Calculated properties

formula & space group & system & observed & method & remark & result \\
\hline
orthorhombic ordered InP$_{0.5}$Sb$_{0.25}$As$_{0.25}$ & Pmm2 & 2/2 superlattice & - & GGA-PBEsol & - & theoretical energy band gap 0.00 eV \\
orthorhombic ordered Zn$_{0.5}$Cd$_{0.5}$Se$_{0.5}$Te$_{0.5}$ & Pmm2 & 3/3 superlattice & - & Stillinger-Weber (force field) & - & volume 28.0 Å³/atom \\
tetragonal strontium palladium germanide (SrPd$_{2}$Ge$_{2}$) & I4/mmm & - & - & GGA-PBE & - & electronic DOS in a window of about ±0.4 eV centered on the Fermi energy 0.550 states/eV per atom \\
SnSSe & - & atomically thin sheet, bilayer, 0° twist, S atop S & - & r²SCAN+D3(BJ) & - & theoretical energy band gap 1.14 eV \\
platinum disulphide & - & atomically thin sheet & - & PBE+D3(BJ) & - & ionisation energy 6.34 eV \\
indium(II) selenide & - & atomically thin sheet, 2L, θ = 0°, Se-over-hollow registry & - & PBE+D3(BJ) & - & adhesion energy between the two layers 0.296 J m-2 \\
stannic sulfide & - & atomically thin sheet, 2L, parallel, top-layer S over bottom-layer Sn & - & HSEsol & - & ionisation energy 7.36 eV \\
tetragonal ordered SnPbSeTe$_{0.5}$S$_{0.5}$ & P4/mmm & 1/1 superlattice & - & MS2 & - & volume 28.2 Å³/atom \\
orthorhombic lanthanum yttrium rhodium arsenide (LaYRh$_{2}$As$_{2}$) & Imm2 & 1/1 superlattice & - & PET-OMat-S (machine-learned potential) & - & E$_{f}$ -1.09 eV/atom \\
Hf3ZrSiCN2 & P1 & 2 + 2 superlattice & - & GGA-PBEsol & - & E$_{f}$ -1.24 eV/atom \\
Sb$_{2}$SeTe$_{2}$ & - & atomically thin sheet, two monolayers stacked with a 180° twist, selenium above antimony & - & PBE+D3(BJ) & - & a 4.164 Å; mean nearest-neighbour distance 2.950 Å; thickness between the outermost atoms 17.23 Å; distance between the centres of the two layers 9.950 Å \\
MoSTe & - & atomically thin sheet & - & r²SCAN+D3(BJ) & doubtful & electron affinity χ 4.91 eV \\
monoclinic Zn$_{3}$Hg$_{2}$CdSe$_{3}$S$_{3}$ & Cm & 1/1 superlattice & - & MACE-MPA-0 (machine-learned potential) & - & volume 25.0 Å³/atom \\
tetragonal potassium aluminium tetrafluoride & I$\bar{4}$m2 & - & - & rSCAN & - & electron band mass 0.58 m_0 \\
Ga$_{4}$InAlP$_{6}$ & #156 & superlattice with 2/2 periodicity & - & GGA-PBEsol & - & E$_{f}$ -0.38 eV/atom \\
hexagonal intermetallic BaAgBi & P6$_{3}$/mmc & - & volume = 32.39 Å³/atom (diffraction) & GGA-PBE & - & volume 35.1 Å³/atom \\